Computed values

PET-MAD-S 1.6 (machine-learned potential) predicts that Si3C2 (Imm2) has a cell volume per atom of 12 Å^3/atom.
PBE+D3(BJ) gives MgIn2SiO6 (P-6m2) a mass density of 5.455 g cm⁻³, an average nearest-neighbour interatomic distance of 1.911 Å, a lattice constant a of 3.387 Å, a unit-cell edge length c of 11.58 Å and an average nearest-neighbor distance at the 3-coordinate Mg site of 1.955 Å.
SevenNet-l3i5+D3(BJ) (machine-learned potential) predicts that ilmenite-type ZnSnO3 (R-3) (+0.5% biaxial strain in the (10-10) plane) has a cell volume per atom of 12 Å^3/atom.
DFT (LDA) gives NaO (P6̄2m) a cell volume per atom of 11 Å^3/atom. Measurements on NaO (P-62m) find a volume of 12.48 Å³/atom (diffraction).